{"formula": "YInSe2", "sg": "Amm2", "xc": "r2SCAN+SOC", "remark": "doubtful: the gap is so narrow that the bands may be inverted", "average electron effective mass [m_e]": 0.14}
{"formula": "β-BeO", "case": "+2% strain along [110], no Poisson relaxation", "xc": "PET-MAD-S 1.6 (machine-learned potential)", "remark": "without LO-TO splitting", "maximum zone-center phonon frequency (no LO-TO splitting) [cm⁻¹]": 981, "lab value": "unstrained BeO (bromellite, P63mc): highest zone-centre phonon 1097 cm⁻¹ (Raman)"}
{"formula": "fluorite-type LuH2", "sg": "Fm-3m", "xc": "optPBE-vdW", "V/N [Å3/atom]": 11, "lab value": "volume 10.62 Å³/atom (diffraction)"}
{"formula": "ZrTaPt", "sg": "P4/nmm", "xc": "HSE06", "remark": "without LO-TO splitting", "maximum zone-center phonon frequency (no LO-TO splitting) [cm⁻¹]": 208}
{"formula": "LuInOSe2", "sg": "No. 129", "xc": "r2SCAN", "remark": "without LO-TO splitting", "maximum zone-center phonon frequency (no LO-TO splitting) [cm⁻¹]": 515}
{"formula": "FeTe", "sg": "P63/mmc", "xc": "r2SCAN", "a-axis length [Å]": 4.259, "cell length c [Å]": 5.097, "mass density [g/cm³]": 7.608, "avg. NN distance r_NN [Å]": 2.659, "mean separation ⟨d⟩ between iron and its 8 closest neighbors [Å]": 2.714, "lab value": "a = 3.8, c = 5.65 Å (NiAs type, composition may deviate from nominal); FeTe (tetragonal, P4/nmm): density 6.8 g/cm³ (298 K)"}
{"formula": "CsZnAs", "sg": "C2/m", "xc": "PET-MAD-S 1.6+D3(BJ) (machine-learned potential)", "ΔE_f [eV per atom]": -0.5}
{"formula": "Sc2AlN3", "sg": "Cmcm", "xc": "r2SCAN", "mass density [g/cm³]": 4.203, "avg. NN distance r_NN [Å]": 2.086, "a-axis length [Å]": 4.424, "cell parameter along the b axis [Å]": 12.90, "cell length c [Å]": 4.401, "avg. NN distance at the Al site (6 neighbors) [Å]": 2.150}
{"formula": "B5N3PAs", "sg": "Imm2", "xc": "r2SCAN", "remark": "without LO-TO splitting", "maximum zone-center phonon frequency (no LO-TO splitting) [cm⁻¹]": 1038}
{"formula": "MgTiAu2Si2", "sg": "No. 187", "case": "at the lattice parameters of MgScAu2Si2", "xc": "HSE06", "magnetic moment [Bohr magnetons per atom]": 0.0}
{"formula": "IrAg2In3", "sg": "P2/m", "xc": "r2SCAN", "density of states within about 0.2 eV of the Fermi energy [states/eV per atom]": 0.389}
{"formula": "CoPtNi2N", "sg": "No. 123", "xc": "r2SCAN", "remark": "not the ground state; doubtful: the cell isn't fully relaxed", "V/N [Å3/atom]": 11}